{"compound": "B₃AsO₆", "space_group": "C2, monoclinic", "method": "PBE", "volume [Å³ per atom]": 36.9}
{"compound": "BaPbF₄ (barium lead fluoride)", "space_group": "P4/nmm, tetragonal", "method": "rev-vdW-DF2", "volume [Å³ per atom]": 17.7}
{"compound": "RbNa₅O₃ (rubidium sodium oxide)", "space_group": "I-4m2, tetragonal", "method": "r2SCAN", "volume [Å³ per atom]": 18.5}
{"compound": "Si₂H₆ClF", "space_group": "Pc, monoclinic", "method": "r²SCAN+D4", "volume [Å³ per atom]": 14.5}
{"compound": "Sc2SnH2", "space_group": "I4/mmm", "method": "r2SCAN", "volume [Å³ per atom]": 13.9}
{"compound": "Ce3SiCl2", "space_group": "Immm", "method": "r2SCAN", "volume [Å³ per atom]": 25.8}
{"compound": "GdIr₃B₂ (gadolinium iridium boride)", "space_group": "P6/mmm, hexagonal", "method": "r2SCAN", "volume [Å³ per atom]": 13.4}
{"compound": "Rb2NaInF6", "space_group": "Fm-3m", "method": "r2SCAN", "volume [Å³ per atom]": 16.2}
{"compound": "RbLaO₂ (rubidium lanthanum oxide)", "space_group": "R-3m, rhombohedral", "method": "PBE", "volume [Å³ per atom]": 20.2, "measured": "volume = 19.82 Å³/atom (diffraction)"}
{"compound": "orthorhombic calcium fluoride", "system": "spin polarisation off", "method": "r2SCAN", "volume [Å³ per atom]": 12.3, "measured": "CaF2 (Fm-3m): volume = 13.59 Å³/atom (diffraction)"}
{"compound": "Ca2PdGe2", "space_group": "C2/m", "method": "r2SCAN", "volume [Å³ per atom]": 21.8}
{"compound": "MnFe2As3", "space_group": "P63/mcm", "method": "PBE", "volume [Å³ per atom]": 14.7}
{"compound": "KCuSe", "space_group": "R3m", "method": "r2SCAN", "volume [Å³ per atom]": 25.7, "measured": "KCuSe (P63/mmc): volume = 24.06 Å³/atom (diffraction)"}
{"compound": "NaPdF6", "space_group": "R-3", "method": "r2SCAN", "volume [Å³ per atom]": 13.6}
{"compound": "Ca5Sb3", "space_group": "I4/mcm", "method": "PBE", "volume [Å³ per atom]": 31.5, "measured": "Ca5Sb3 (P63/mcm): volume = 31.02 Å³/atom (diffraction)"}
{"compound": "In₃TaS₄ (indium tantalum sulfide)", "space_group": "I-43m, cubic", "method": "r²SCAN+rVV10", "volume [Å³ per atom]": 26.9}
{"compound": "Ag4NiO2F", "space_group": "R-3m", "method": "r2SCAN", "volume [Å³ per atom]": 12.9}
{"compound": "Sc-Ni-Be compound ScNi₄Be", "space_group": "P6/mmm, hexagonal", "method": "r2SCAN", "volume [Å³ per atom]": 11.9}
{"compound": "CaYAlO₄ (CALYO)", "space_group": "Cmcm, orthorhombic", "method": "r2SCAN", "volume [Å³ per atom]": 11.2}
{"compound": "Tl₂MoF₆ (thallium molybdenum fluoride)", "space_group": "I4/mmm, tetragonal", "method": "r²SCAN+U", "volume [Å³ per atom]": 18.0}
{"compound": "CrTiN₂ (chromium titanium nitride)", "space_group": "P4/mmm, tetragonal", "method": "PBE", "volume [Å³ per atom]": 9.2}
{"compound": "Tl₂HfF₆ (thallium hafnium fluoride)", "space_group": "Amm2, orthorhombic", "method": "HSE06", "volume [Å³ per atom]": 18.3}
{"compound": "SrMn₂O₄ (strontium manganese oxide)", "space_group": "C222₁, orthorhombic", "method": "r²SCAN+U+rVV10", "volume [Å³ per atom]": 11.7}
{"compound": "Rb₃Au₃P₂ (rubidium gold phosphide)", "space_group": "R-3m, rhombohedral", "method": "PBE", "volume [Å³ per atom]": 30.9}
{"compound": "RuIrP (ruthenium iridium phosphide)", "space_group": "F-43m, cubic", "method": "r2SCAN", "volume [Å³ per atom]": 14.1}
{"compound": "La₂CoRuO₆ (lanthanum cobalt ruthenium oxide)", "space_group": "P2₁/c, monoclinic", "method": "r²SCAN+U", "volume [Å³ per atom]": 12.5}
{"compound": "CuB₂PS₆", "space_group": "C2, monoclinic", "method": "HSEsol", "volume [Å³ per atom]": 16.2}
{"compound": "V-Ni-Ga compound V₂NiGa", "space_group": "Ama2, orthorhombic", "method": "r2SCAN", "volume [Å³ per atom]": 12.8}
{"compound": "MnCo₃Ge₂ (manganese cobalt germanide)", "space_group": "Immm, orthorhombic", "method": "r2SCAN", "volume [Å³ per atom]": 11.7}
{"compound": "P₂OSF₄", "space_group": "P2₁/m, monoclinic", "method": "r²SCAN+rVV10", "volume [Å³ per atom]": 16.5}
{"compound": "Si", "space_group": "P6122", "method": "r2SCAN", "volume [Å³ per atom]": 21.9, "measured": "Si (Fd-3m): volume = 20.02 Å³/atom (298 K, diffraction)"}
{"compound": "K₂TlYO₄ (potassium thallium yttrium oxide)", "space_group": "P2/m, monoclinic", "method": "r2SCAN", "volume [Å³ per atom]": 15.9}